DFT results

r2SCAN run on trigonal ordered Si1.5Ge0.5C (space group P3m1) finished: volume = 13.1 Å³ per atom
GFN1-xTB (tight binding) run on trigonal ordered In0.25Ga0.75P0.75As0.25 (space group P3m1) finished: volume = 23.4 Å³ per atom
PET-OMAD-S (machine-learned potential) run on orthorhombic ordered Ta0.5Nb0.5P (space group Pmm2), Pmm2 order with 25% unlike pairs finished: volume = 15.5 Å³ per atom
PBEsol run on tetragonal ordered Cd0.2Mg0.8O (space group I-4m2), +0.8% biaxial strain in the (001) plane finished: volume = 12.7 Å³ per atom
SevenNet-0 (machine-learned potential) run on monoclinic ordered ZnS0.25Se0.25Te0.5 (space group Pm) finished: volume = 25.7 Å³ per atom
EAM (force field) run on orthorhombic CoFe (space group Amm2), -2.4% biaxial strain in the (100) plane finished: volume = 11.0 Å³ per atom [observed: unstrained CoFe (Pm-3m): volume = 11.66 Å³/atom (diffraction)]
PET-MAD-S 1.6 (machine-learned potential) run on 10H-ZnS, at 1.5 GPa finished: volume = 19.2 Å³ per atom [observed: ZnS (10-layer polytype, P63mc) at ambient pressure: volume = 19.76 Å³/atom (diffraction)]
PET-OMAD-S (machine-learned potential) run on Cu2PdSn (space group P21/m) finished: volume = 14.5 Å³ per atom
PBEsol run on Ta5C3 (space group P63/mcm) finished: volume = 12.3 Å³ per atom
SevenNet-l3i5+D3(BJ) (machine-learned potential) run on cubic ordered Ba0.5Sr0.5Zr0.5Ti0.5O3 (space group F-43m) finished: volume = 13.6 Å³ per atom
PET-OMAD-S (machine-learned potential) run on cubic LaAlO3 (space group Pm-3m), at 9 GPa finished: volume = 10.5 Å³ per atom [observed: LaAlO3 (Pm-3m) at ambient pressure: volume = 11.11 Å³/atom (diffraction)]
GFN1-xTB (tight binding) run on rhombohedral ordered Sn0.25Si0.25Ge0.5 (space group R3m) finished: volume = 25.5 Å³ per atom
Stillinger-Weber (force field) run on orthorhombic ordered Cd0.5Zn0.5Te (space group Pmc2_1) finished: volume = 31.1 Å³ per atom
PBEsol run on matlockite (PbFCl), -0.75% biaxial strain in the (001) plane finished: volume = 19.6 Å³ per atom [observed: unstrained PbFCl (P4/nmm): volume = 20.40 Å³/atom (diffraction)]
PBEsol run on cubic GeO2 (space group Pa-3) finished: volume = 8.7 Å³ per atom [observed: GeO2 (P42/mnm): volume = 9.22 Å³/atom (diffraction)]
PBEsol run on tetragonal YTaO4 (space group P-4m2) finished: volume = 11.2 Å³ per atom [observed: YTaO4 (P2/c): volume = 12.21 Å³/atom (diffraction)]
SevenNet-l3i5 (machine-learned potential) run on wurtzite SiC, -0.5% uniaxial strain along [11-20] finished: volume = 10.5 Å³ per atom [observed: unstrained SiC (P63mc): volume = 10.34 Å³/atom (diffraction)]
PBEsol run on orthorhombic ordered Hf0.75Zr0.25N (space group Cmmm) finished: volume = 11.5 Å³ per atom
PET-OMAD-S (machine-learned potential) run on hexagonal Sc2AlP3 (space group P-6m2), at 2.5 GPa finished: volume = 17.4 Å³ per atom
PBE+D3(BJ) run on CuPt-ordered GaP0.5As0.5 finished: volume = 21.7 Å³ per atom
PBE run on CuAu-ordered AlGaN2 (space group P-4m2) finished: volume = 11.2 Å³ per atom
PBEsol run on tetragonal PbZrO3 (space group P4mm) finished: volume = 14.3 Å³ per atom [observed: PbZrO3 (Pbam): volume = 14.27 Å³/atom (100 K, diffraction)]
PET-MAD-S 1.6 (machine-learned potential) run on trigonal In3AlN3As (space group P3m1) finished: volume = 17.0 Å³ per atom
GFN1-xTB (tight binding) run on rhombohedral ordered Zr0.25Ti0.75N (space group R-3m), +0.8% biaxial strain in the (0001) plane finished: volume = 9.5 Å³ per atom